DFT results

Crystal  Space group  Case  Theory  Remark  Result  measured
Si3C2Ge  I-4m2  -  PET-MAD-S 1.6 (machine-learned potential)  -  VRH shear modulus G 97.18 GPa; Hill-averaged Young's modulus 243.2 GPa; elastic tensor component C11 272.9 GPa; elastic tensor component C12 97.20 GPa; elastic tensor component C13 108.8 GPa; elastic tensor component C33 294.6 GPa  -
trigonal Be2MgAs2  P-3m1  -  vdW-DF-cx  doubtful  VRH shear modulus G 46.00 GPa; Hill-averaged Young's modulus 122.4 GPa; elastic tensor component C11 236.3 GPa; elastic tensor component C12 83.94 GPa; elastic tensor component C13 53.19 GPa; elastic tensor component C33 232.5 GPa  -
Sn2Ge5Si5  P3m1  -  GFN1-xTB (tight binding)  -  VRH shear modulus G 26.36 GPa; Hill-averaged Young's modulus 69.95 GPa; elastic tensor component C11 101.0 GPa; elastic tensor component C12 48.93 GPa; elastic tensor component C13 45.49 GPa; elastic tensor component C33 125.9 GPa  -
CsRbMnH6  F-43m  -  DFT-PBEsol  -  VRH shear modulus G 6.07 GPa; Hill-averaged Young's modulus 15.84 GPa; elastic tensor component C11 22.08 GPa; elastic tensor component C12 9.31 GPa; elastic tensor component C44 5.86 GPa; largest on-site spin moment 3.065 Bohr magnetons  -
cubic TiSnBa2O6  Fm-3m  pressure: 3 GPa  DFT-PBEsol  -  VRH shear modulus G 109.5 GPa; Hill-averaged Young's modulus 272.5 GPa; elastic tensor component C11 317.5 GPa; elastic tensor component C12 108.2 GPa; elastic tensor component C44 112.8 GPa  -
monoclinic InSc5N6  C2/m  -  MACE-MPA-0+D3(BJ) (machine-learned potential)  -  VRH shear modulus G 152.4 GPa; Hill-averaged Young's modulus 367.0 GPa  -
trigonal Al3Co2Ti  P-3m1  -  MACE-MPA-0 (machine-learned potential)  -  VRH shear modulus G 46.00 GPa; Hill-averaged Young's modulus 120.8 GPa; elastic tensor component C11 187.4 GPa; elastic tensor component C12 75.08 GPa; elastic tensor component C13 53.65 GPa; elastic tensor component C33 232.4 GPa  -
tetragonal AlPb2SbO6  P4/mmm  -  MACE-MPA-0 (machine-learned potential)  -  VRH shear modulus G 88.02 GPa; Hill-averaged Young's modulus 219.7 GPa; elastic tensor component C11 263.2 GPa; elastic tensor component C12 93.69 GPa; elastic tensor component C13 97.92 GPa; elastic tensor component C33 210.1 GPa  -
orthorhombic Al3In2P5  Imm2  -  GFN1-xTB (tight binding)  -  VRH shear modulus G 32.15 GPa; Hill-averaged Young's modulus 83.57 GPa  -
K2ReI6  Fm-3m  -  DFT-PBE  not the ground state  VRH shear modulus G 3.82 GPa; Hill-averaged Young's modulus 10.06 GPa; elastic tensor component C11 12.87 GPa; elastic tensor component C12 7.45 GPa; elastic tensor component C44 4.80 GPa; Poisson's ratio (Hill) 0.319  -
MnFe2  C2/m  -  MEAM (force field)  -  VRH shear modulus G 43.34 GPa; Hill-averaged Young's modulus 118.4 GPa; Poisson's ratio (Hill) 0.366; polycrystalline P-wave velocity 5.169 km/s; transverse sound velocity vt of the polycrystalline aggregate 2.375 km/s; θD from the mean sound velocity 348.0 K  -
hexagonal HgAg2  P63/mmc  -  PET-OMAD-S (machine-learned potential)  -  VRH shear modulus G 14.53 GPa; Hill-averaged Young's modulus 41.47 GPa; ΔE relative to P6/mmm -36.71 meV atom⁻¹; Poisson's ratio (Hill) 0.427; polycrystalline P-wave velocity 3.009 km/s; transverse sound velocity vt of the polycrystalline aggregate 1.072 km/s  -
ZrTi2VSi8  Pmm2  -  MACE-MPA-0 (machine-learned potential)  -  VRH shear modulus G 95.41 GPa; Hill-averaged Young's modulus 230.6 GPa; Poisson's ratio (Hill) 0.209; polycrystalline P-wave velocity 7.664 km/s; transverse sound velocity vt of the polycrystalline aggregate 4.650 km/s; θD from the mean sound velocity 627.3 K  -
hexagonal MoTiN2  P-6m2  -  PET-OMat-S (machine-learned potential)  -  VRH shear modulus G 182.2 GPa; Hill-averaged Young's modulus 454.1 GPa; maximum zone-centre vibrational frequency of the computational cell 613.8 cm^-1; energy difference ΔE with respect to the P63/mmc ordered configuration 2.744 meV atom⁻¹; Poisson's ratio (Hill) 0.246; polycrystalline P-wave velocity 8.682 km/s  -
trigonal Nb3ZrHf2N6  P3m1  -  MACE-MPA-0 (machine-learned potential)  -  VRH shear modulus G 100.7 GPa; Hill-averaged Young's modulus 270.3 GPa; elastic tensor component C11 407.7 GPa; elastic tensor component C12 198.6 GPa; elastic tensor component C13 241.6 GPa; elastic tensor component C33 379.6 GPa  -
B20 CoSi  -  -  DFT (LDA)  -  VRH shear modulus G 136.3 GPa; Hill-averaged Young's modulus 347.5 GPa; elastic tensor component C11 435.9 GPa; elastic tensor component C12 168.0 GPa; elastic tensor component C44 137.9 GPa; Poisson's ratio (Hill) 0.275  C11 = 345.3 GPa (single crystal, 300 K), C12 = 131.3 GPa (single crystal, 300 K), C44 = 115.9 GPa (single crystal, 300 K)
OsTeSe  Pmn21  -  DFT (r2SCAN)  -  VRH shear modulus G 90.15 GPa; Hill-averaged Young's modulus 222.6 GPa; Poisson's ratio (Hill) 0.234; polycrystalline P-wave velocity 4.973 km/s; transverse sound velocity vt of the polycrystalline aggregate 2.929 km/s  -
orthorhombic SnSi3C4  Amm2  -  SevenNet-l3i5 (machine-learned potential)  -  VRH shear modulus G 113.0 GPa; Hill-averaged Young's modulus 282.9 GPa  -
trigonal Al2YLaO6  P-3m1  -  MACE-MPA-0+D3(BJ) (machine-learned potential)  -  VRH shear modulus G 50.64 GPa; Hill-averaged Young's modulus 136.9 GPa; elastic tensor component C11 169.7 GPa; elastic tensor component C12 129.4 GPa; elastic tensor component C13 138.2 GPa; elastic tensor component C33 279.8 GPa  -
cubic SrB6  Pm-3m  -  DFT (r2SCAN)  -  VRH shear modulus G 119.7 GPa; Hill-averaged Young's modulus 284.9 GPa; elastic tensor component C11 433.1 GPa; elastic tensor component C12 13.44 GPa; elastic tensor component C44 80.69 GPa; Poisson's ratio (Hill) 0.190  -
anti-Ruddlesden–Popper Bi2Ca4O  -  -  DFT-PBEsol  -  VRH shear modulus G 31.57 GPa; Hill-averaged Young's modulus 78.00 GPa; elastic tensor component C11 100.2 GPa; elastic tensor component C12 25.26 GPa; elastic tensor component C13 26.33 GPa  -
trigonal Ga4TeSe2S  P3m1  -  PET-OMat-S+D3(BJ) (machine-learned potential)  -  VRH shear modulus G 17.81 GPa; Hill-averaged Young's modulus 42.85 GPa; elastic tensor component C11 86.63 GPa; elastic tensor component C12 23.40 GPa; elastic tensor component C13 8.60 GPa; elastic tensor component C33 19.77 GPa  -
trigonal NiLiSSe  P3m1  -  PET-OMat-S (machine-learned potential)  -  VRH shear modulus G 30.87 GPa; Hill-averaged Young's modulus 79.10 GPa; maximum zone-centre vibrational frequency of the computational cell 335.2 cm^-1; Poisson's ratio (Hill) 0.281; polycrystalline P-wave velocity 4.649 km/s; transverse sound velocity vt of the polycrystalline aggregate 2.564 km/s  -
damiaoite (In2Pt)  -  -  PET-OMat-S (machine-learned potential)  -  VRH shear modulus G 22.57 GPa; Hill-averaged Young's modulus 62.28 GPa; elastic tensor component C11 112.7 GPa; elastic tensor component C12 73.47 GPa; elastic tensor component C44 24.80 GPa; Poisson's ratio (Hill) 0.380  -
trigonal SnSi5  P3m1  lattice fixed to that of GeSi5  GFN1-xTB (tight binding)  -  VRH shear modulus G 32.73 GPa; Hill-averaged Young's modulus 88.58 GPa; elastic tensor component C11 148.6 GPa; elastic tensor component C12 78.53 GPa; elastic tensor component C13 68.40 GPa; elastic tensor component C33 177.7 GPa  -
monoclinic Li2TeO3  Cc  -  DFT (LDA)  -  VRH shear modulus G 26.25 GPa; Hill-averaged Young's modulus 68.71 GPa; Poisson's ratio (Hill) 0.308; polycrystalline P-wave velocity 4.605 km/s; transverse sound velocity vt of the polycrystalline aggregate 2.423 km/s  -
orthorhombic MnWO4  Cmmm  -  SevenNet-l3i5 (machine-learned potential)  -  VRH shear modulus G 62.52 GPa; Hill-averaged Young's modulus 161.6 GPa  -
hexagonal Ag3Ca3P2As  P-6  -  DFT-PBEsol  doubtful  VRH shear modulus G 48.78 GPa; Hill-averaged Young's modulus 121.2 GPa; elastic tensor component C11 140.1 GPa; elastic tensor component C12 45.77 GPa; elastic tensor component C13 48.51 GPa; elastic tensor component C33 139.7 GPa  -
tetragonal Ga6ZnSiN8  P-42m  -  PET-OMat-S (machine-learned potential)  -  VRH shear modulus G 106.1 GPa; Hill-averaged Young's modulus 263.2 GPa; elastic tensor component C11 260.7 GPa; elastic tensor component C12 125.5 GPa; elastic tensor component C13 124.6 GPa; elastic tensor component C33 252.7 GPa  -
trigonal Sn3SSeTe  P3m1  -  DFT (LDA)  -  VRH shear modulus G 33.83 GPa; Hill-averaged Young's modulus 85.49 GPa; elastic tensor component C11 105.2 GPa; elastic tensor component C12 32.12 GPa; elastic tensor component C13 46.58 GPa; elastic tensor component C33 81.79 GPa  -
tetragonal Al2Fe  I4/mmm  lattice fixed to that of RuAl2  PET-OMat-S (machine-learned potential)  -  VRH shear modulus G 64.66 GPa; Hill-averaged Young's modulus 154.2 GPa; elastic tensor component C11 117.6 GPa; elastic tensor component C12 50.69 GPa; elastic tensor component C13 68.24 GPa; elastic tensor component C33 159.5 GPa  -
rhombohedral Zr3HfO8  R-3m  -  MACE-MPA-0 (machine-learned potential)  -  VRH shear modulus G 86.88 GPa; Hill-averaged Young's modulus 232.0 GPa; elastic tensor component C11 347.8 GPa; elastic tensor component C12 148.5 GPa; elastic tensor component C13 206.6 GPa; elastic tensor component C33 292.6 GPa  -